According to SCAN, ZnO (F-43m) (+1.5% biaxial strain in the (001) plane) has a calculated band gap of 0.98 eV. When unstrained ZnO (zinc blende, F-43m) is measured, the band gap is 3.27 eV.

At the PET-OMAD-S (machine-learned potential) level, cubic LiAg2Ge (Fm-3m) (remark: without LO-TO splitting) shows a maximum zone-center phonon frequency (no LO-TO splitting) of 328 1/cm.

According to WC, hcp elemental cadmium has a volume of 20.7 Å³ per atom. In the lab, it shows a volume of 21.59 Å³/atom (diffraction).

According to GGA-PBEsol, trigonal CuIr (P-3m1) (in the unit cell of RuIr) has a phonon contribution to the basal-plane electrical resistivity at 300 K of 13.53 uOhm cm, a phonon-limited electrical resistivity ρc at 300 K of 13.05 uOhm cm, a λep of 0.358 and a mean free path of electrons at 300 K of 6.122 nm.

According to GGA-PBEsol, trigonal AlBNP (P3m1) has a calculated Eg^dir of 1.255 eV.

At the GGA-PBE level, hexagonal InCu2Sb (P-6m2) shows a volume of 19.2 Å³ per atom.

According to DFT-LDA, tetragonal CdAlGaS4 (I-4) has a directionally averaged hole effective mass (harmonic mean) of 0.463 m_e and an alloy formation enthalpy from the I-4 parent compounds CdGa2S4 and CdAl2S4 of 0.544 meV/atom.

At the PET-OMAD-S (machine-learned potential) level, A15 Mo3Ge (Pm-3n) shows a volume of 14.8 Å³ per atom.

At the MACE-MPA-0 (machine-learned potential) level, orthorhombic ordered Sn0.25Si0.75 (Fmm2) (under biaxial strain of -0.5% in the (001) plane) shows a volume of 25.1 Å³ per atom.

According to GGA-PBEsol, tetragonal sodium acid fluoride (I4/mcm) (remark: without LO-TO splitting) has a maximum zone-center phonon frequency (no LO-TO splitting) of 1791 1/cm. As measured, NaHF2 (R-3m) has a highest zone-centre phonon of 1500 cm⁻¹ (A2u, HF2 asymmetric stretch, broad band, vibrational and neutron spectroscopy).

According to GGA-PBE, zinc-blende beryllium monosulfide has a volume of 14.6 Å³ per atom.

At the GGA-PBEsol level, BeZn2Se3 (I-4m2) shows a crystallographic density Dx of 5.084 g/cm^3, a ⟨dNN⟩ of 2.345 Å, a unit-cell edge length a of 3.857 Å, a length of lattice vector c of 16.54 Å and an average of the 4 shortest interatomic distances from the Be site of 2.270 Å.